DFT results

C₂NSi₃W₆ [P2] by DFT-HSE06 -> calculated energy band gap 0.00 eV
HfNO₂Sc [I2₁2₁2₁], under biaxial strain of -1% in the (001) plane by sX-LDA -> calculated energy band gap 3.19 eV
Ca₄O₅S₃Sn₂ [Pm], under biaxial strain of +0.5% in the (001) plane by PBE0-1/3 -> calculated energy band gap 3.19 eV
ordered Mg₀.₂Cd₀.₄Zn₀.₄O [I4̄m2], +1.6% biaxial strain in (001), no Poisson relaxation by DFT-r2SCAN -> calculated energy band gap 0.82 eV
C₁₀H₂₄P₂O₄ [C2/m], uniaxially strained by -2% along [001] by DFT (LDA) -> calculated energy band gap 3.29 eV
Fe5Ge2 [C2/m], spins ferromagnetic by DFT-r2SCAN -> calculated energy band gap 0.00 eV
tetragonal YNbO4 [I41/a] by DFT-HSE06 -> calculated energy band gap 5.45 eV; vs experiment: YNbO4 (monoclinic fergusonite, C2/c): band gap = 4.55 eV (powder, UV-vis diffuse reflectance)
I₆In₂LaNa [R3], uniaxial ε_[0001] = -4.5%, ε⊥ = 0 by r2SCAN-L -> calculated energy band gap 2.59 eV
CuGe2Bi3 [Cc], at 1 GPa by DFT-HSE06 -> calculated energy band gap 0.00 eV
CoPtRu₂Si₅ [P3m1] by DFT-PBEsol (remark: doubtful: it relaxed to a cell whose proportions differ from the given one's by over 8%) -> calculated energy band gap 0.00 eV
Ba₂FeS₆Sr [I4/m] by DFT-HSE06 -> calculated energy band gap 0.00 eV
hafnium pentatelluride [Cmcm], uniaxially strained by +3% along [001] by HSE06+D3(BJ) -> calculated energy band gap 0.00 eV; vs experiment: unstrained HfTe5 (Cmcm): band gap = 0.01 eV (single crystal, 4.2 K, magneto-infrared Landau level spectroscopy)
ordered GaP₀.₄As₀.₂Sb₀.₄ [R3m] by DFT-PBEsol -> calculated energy band gap 0.00 eV
Al₂Ga₂N₇Y₃ [R3m], with the lattice vectors of Sc₃Ga₂Al₂N₇ by DFT-HSE06 -> calculated energy band gap 1.09 eV
CSi₅ [R32] by PBE0 -> calculated energy band gap 1.58 eV
C₁₃H₁₁Br₂N₂Sb [Cm], under biaxial strain of +2% in the (001) plane by DD-r2SCANH -> calculated energy band gap 4.25 eV
CPTa₃ [Cmcm], with the lattice vectors of V₃CP by DFT-r2SCAN -> calculated energy band gap 0.00 eV
CBrN [Pmmn], +0.8% biaxial strain in the (010) plane by HLE17 -> calculated energy band gap 5.59 eV
MnFe2In3 [P4/mmm] by DFT-r2SCAN (remark: not the ground state; doubtful: it relaxed to a cell whose proportions differ from the given one's by over 8%) -> calculated energy band gap 0.00 eV
CH₃SiNO [Pnma] by HLE17 -> calculated energy band gap 6.88 eV
Co₃Rh [P6̄m2], with the lattice vectors of FeCo₃ by DFT-r2SCAN -> calculated energy band gap 0.00 eV
Mg2SnSiN4 [I-42m] by DFT-HSE06 -> calculated energy band gap 2.75 eV
C₁₀H₈N₂ [P2₁/c], 4.5 GPa by HSE06+D3 -> calculated energy band gap 3.81 eV
O₄YYb [Cm] by DD-RSH-CAM (remark: 4f levels left out) -> calculated energy band gap 7.45 eV